Compound; Space group; System; Theory; Remark; Result; measured
Zn5SeTe4; I-4; -; r2SCAN; -; effective mass of electrons 0.11 m0; -
Hf₃AgGa₂; P4/mmm; -; optPBE-vdW; -; K_0 111 GPa; -
InSc3Ag2; P4/mmm; -; HSE06; -; V/N 21.0 Å^3/atom; -
LiYSe₂; P4/mmm; -; TPSS; -; ΔE_f -1.74 eV per atom; -
Al₈Ga; I4/mmm; -; PBEsol; -; average DOS within approximately ±0.2 eV of the Fermi level 0.413 states/eV per atom; -
MgSnTe2; R-3m; at 1 GPa; HSE12s; -; average DOS within approximately ±0.2 eV of the Fermi level 0.015 states/eV per atom; -
HfTaF₆; Fm3̄m; -; r2SCAN; doubtful: a missing or small moment may come from starting with too little spin, or none; "density 5.579 g/cc; average nearest-neighbor distance 2.052 Å; lattice constant a 8.260 Å; average Ta-site bond length (6 nearest neighbors) 2.082 Å"; -
LaAlGe2; P-3m1; -; PBEsol; -; V/N 22.4 Å^3/atom; -
Ta₃W₄Nb; Pmm2; -; PET-OMAD-S (machine-learned potential); without LO-TO splitting; highest optical phonon frequency at Γ 263 cm⁻¹; -
CaMgRh₂O₂; Fmmm; -; HSE06; -; ΔE_f -1.13 eV per atom; -
YLu₂F₃Br₆; C2/m; -1% [001] uniaxial strain; PET-OMAD-S+D3(BJ) (machine-learned potential); -; min. optical phonon freq. at Γ (imag. as negative) 30.84 cm⁻¹; -
GaAlBP3; P3m1; +1.5% biaxial strain in the (0001) plane; GW (G0W0 from HSE06); -; calculated band gap 2.09 eV; -
ZnCdHfO₄; Amm2; -; PBEsol; -; "mean high-frequency relative permittivity 4.969; orientationally averaged refractive index in the long-wavelength limit 2.229"; -
BeCdSe2; Cm; at 1 GPa; HSE06; -; V/N 21.9 Å^3/atom; -
V₂MoO₈; Cmm2; under biaxial strain of +1% in the (001) plane; r2SCAN; -; "lattice constant a 3.678 Å; b-axis lattice constant 19.34 Å; density 3.734 g/cc; average nearest-neighbor distance 1.727 Å; maximum first-shell V–neighbour separation r_max 2.015 Å"; V2MoO8 (Cmm2): a = 3.62, b = 19.4, c = 4.13 Å (diffraction, on the paper's own axes)
Sm₆ZnCu₂Al₃; Cmmm; -; PBEsol; -; magnetic moment 2.94 Bohr magnetons per atom; -
Ti₃MoC₃N; R3m; -; rMS-RPBEl; -; average DOS within approximately ±0.2 eV of the Fermi level 0.370 states/eV per atom; -
MgLaCuP2; P3m1; -; HSEsol; -; calculated direct band gap 1.782 eV; -
Ni₇Ag; Fm3̄m; at the lattice parameters of Pd₇Ag; PBEsol; doubtful; average DOS within approximately ±0.2 eV of the Fermi level 2.042 states/eV per atom; -
SrPtH₂; R3̄m; -; SCAN+rVV10; -; ΔE_f -0.69 eV per atom; -
Ag₂SiSe₃; Cmc2₁; -; r2SCAN; -; reciprocal of the direction-averaged inverse hole effective mass 0.748 m0; -
ZrNbV₄; F4̄3m; +1% [111] uniaxial strain; PET-OMAD-S (machine-learned potential); without LO-TO splitting; highest optical phonon frequency at Γ 319 cm⁻¹; -
Y₆Zn₄InGa; C2/m; -; r2SCAN; -; average DOS within approximately ±0.4 eV of the Fermi level 0.658 states/eV per atom; -
Nb₂Ni₃RhAl₆; I4mm; at 20 GPa; PET-MAD-S 1.6 (machine-learned potential); without LO-TO splitting; highest optical phonon frequency at Γ 433 cm⁻¹; -